Simulation summary

compound; space group; method; lowest ω_opt(Γ) (< 0 if imaginary) [cm⁻¹]; average electronic part of the relative permittivity; n_avg (long-wavelength limit, mean over directions); experimental value
Pb2ZrTiO6; Imm2; DFT (PBEsol); -67.74; 6.900; 2.627; "PbZr0.5Ti0.5O3 (alloy, P4mm): refractive index 2.54 (film, ellipsometry at 633 nm); PbZr0.5Ti0.5O3 (perovskite, P4mm): electronic permittivity 5.64 (film, spectroscopic ellipsometry)"